Hf2 K2 S5 in C2/c, No. 15 by AMSET (on HSE06's bands) -> photodiode electron mobility μ<sub>n</sub> 6.6 cm2/V·s, μ<sub>p</sub> in the photodiode 3.4 cm2/V·s
Cu2 S2 Se1 Sn1 in Cmc2<sub>1</sub>, No. 36 by r²SCANh -> calculated bandgap energy 0.59 eV
L10 FeNi by r²SCAN, at 300 K with vibrations -> V(300 K) from r2SCAN with phonon contributions 11.30 Å^3/atom; vs measured: volume = 11.49 Å³/atom (diffraction)
ilmenite-type ZnGeO<sub>3</sub> by DFT (r2SCAN) -> mass per unit volume 6.26 g/cm³, E<sub>compound</sub> − E<sub>competing</sub> phases 16 meV atom⁻¹, cohesive energy (E<sub>coh</sub>) 4.53 eV/atom
Bi1 Na5 O5 in C2/m, No. 12, (010) facet by DFT (r2SCAN) -> E<sub>surf</sub> 0.48 J/m^2
rock-salt MgS in Fm-3m by r²SCAN+rVV10 -> magnetization M 0.00 μ_B/atom
K4 O21 Te2 U5 in P-1, No. 2 by phonons at Γ and the response to a field (r²SCAN) -> effective polar phonon frequency in energy units 36 meV
Mg2 N3 V1 in Cmc2<sub>1</sub>, No. 36 by hybrid DFT (HSE06) -> κ<sub>L</sub> along a at 300 K (HSE06, BTE) 29.67 W m⁻¹ K⁻¹, phononic thermal conductivity κ<sub>ph</sub> parallel to the crystallographic b axis at 300 K from the BTE at the HSE06 level 35.36 W m⁻¹ K⁻¹, κ<sub>L</sub> along c at 300 K (HSE06, phonon BTE) 36.60 W m⁻¹ K⁻¹, Λ<sub>50</sub> at 300 K (phonon BTE, HSE06) 86.5 nm, average isotopically pure lattice thermal conductivity at 300 K (BTE, HSE06) 34.85 W m⁻¹ K⁻¹, fractional four-phonon scattering rate Γ<sub>4</sub>/Γ<sub>tot</sub> of heat-carrying phonons at 300 K from the HSE06 Boltzmann transport equation (BTE) 3.1 %
Si5O(PO4)6 in R-3, (2-1-16) surface by r²SCAN+rVV10 -> ionization potential (IP) 8.18 eV
Ga1 P1 S1 Zn1 in R3m, No. 160 by phonons at Γ and the response to a field (r²SCAN+rVV10) -> DC dielectric constant specified in the AMSET settings 9.9, effective polar phonon frequency in energy units 44 meV
Cr2 Li2 O7 in C2/c, No. 15 by DFT (r2SCAN) -> mass per unit volume 2.68 g/cm³, E<sub>compound</sub> − E<sub>competing</sub> phases -8 meV atom⁻¹, cohesive energy (E<sub>coh</sub>) 4.70 eV/atom
F6 Li2 Zr1 in P-31m, No. 162 by r²SCAN+D4 -> E<sub>f</sub> -3.71 eV/atom
As1 Rb1 in P2<sub>1</sub>2<sub>1</sub>2<sub>1</sub>, No. 19 by hybrid DFT (HSE06) -> calculated bandgap energy 1.24 eV
Ba2 Hf1 O4 in I4/mmm, No. 139 by r²SCANh (remark: without LO-TO splitting) -> highest Γ-point phonon frequency 552 cm-1
alpha-Zr, (10-13) facet by DFT (r2SCAN) -> work function 3.50 eV; vs measured: Zr (α, P63/mmc): work function = 4.05 eV
Mg2InN in P63/mmc, temperature: 300, mass of: In, mass: 24.3 by Boltzmann equation in the hybrid HSE06, with In's mass set to 24.3 -> mean frequency-normalised phonon broadening at 300 K from HSE06 Boltzmann transport with one element's atomic mass artificially changed 3.84 %, relative coherence contribution to the lattice thermal conductivity at 300 K (BTE, HSE06, mass of one element modified) 1.85 %, four-phonon scattering fraction for heat-carrying phonons at 300 K (BTE, HSE06, one element's mass changed) 12.8 %, Λ<sub>50</sub>% of κ<sub>L</sub> accumulation (300 K, BTE, HSE06, one element's mass changed) 13.5 nm